Simulation summary

## lanthanum gallium oxide La2GaO2 (I4/mmm)
LDA results
average DOS within approximately ±0.2 eV of the Fermi level: 0.921 states/eV per atom

## KUF6 (R-3)
SevenNet-0 (machine-learned potential) results
remark: without LO-TO splitting
top zone-centre optical mode: 559 cm^-1

## Au2CdGeSe3Te (Cm)
PET-MAD-S 1.6 (machine-learned potential) results
volume: 26.7 Å³ per atom

## L12 YPd3 (Pm-3m)
PBEsol results
volume: 16.7 Å³ per atom
experiment: volume = 16.74 Å³/atom (diffraction)

## GaAlSbAs (Pmm2)
PBEsol results
median of the energy distribution of optical transitions: 3.438 eV

## Li10GeP2S12 (P42mc)
HSE06 results
calculated energy gap: 3.16 eV

## In3Al2Sb2As3 (Imm2)
r2SCAN results
calculated energy gap: 0.37 eV

## Sc3InTe6 (R3m)
r²SCAN+D3(BJ) results
E_f: -1.13 eV atom⁻¹

## beryllium monoxide (P42/mnm), +1% biaxial strain in the (001) plane
PET-OMAD-S+D3(BJ) (machine-learned potential) results
volume: 7.1 Å³ per atom
experiment: unstrained BeO (P42/mnm): volume = 6.97 Å³/atom (diffraction)

## Mg2TiS4 (P-3m1)
r2SCAN results
single-crystal elastic constant C13: 38.71 GPa
single-crystal elastic constant C33: 125.2 GPa
single-crystal elastic constant C44: 18.83 GPa
ν_VRH: 0.328
polycrystalline longitudinal elastic wave velocity vl: 5.816 km/s
aggregate shear-wave velocity VS: 2.942 km/s

## WRuNi2 intermetallic (I4/mmm)
PET-OMat-S (machine-learned potential) results
E_f: -0.02 eV atom⁻¹

## LuGa2Al2 intermetallic (I4/mmm), -1% biaxial strain in the (001) plane
HSE06 results
calculated energy gap: 0.00 eV

## Zr3Ir2Cu intermetallic (Cmmm), -3% uniaxial strain along [001]
r2SCAN results
a-axis lattice constant: 4.642 angstrom
b-axis lattice constant: 13.97 angstrom
cell parameter along the c axis: 3.250 angstrom
density: 11.37 g/cc
mean nearest-neighbour (NN) spacing: 2.825 angstrom
smallest first-neighbour distance of copper: 2.816 angstrom

## TiCo6Ge6 (P6/mmm), -0.75% uniaxial strain along [0001]
OFR2 results
average DOS within approximately ±0.4 eV of the Fermi level: 0.698 states/eV per atom

## magnesium mercury telluride MgHgTe2 (Pmn21), +1.5% uniaxial strain along [010], other dimensions held
PBEsol results
CBM effective mass: 0.07 m_0

## AsInS2 (R3m)
RPA@r²SCAN results
E_f: -0.22 eV atom⁻¹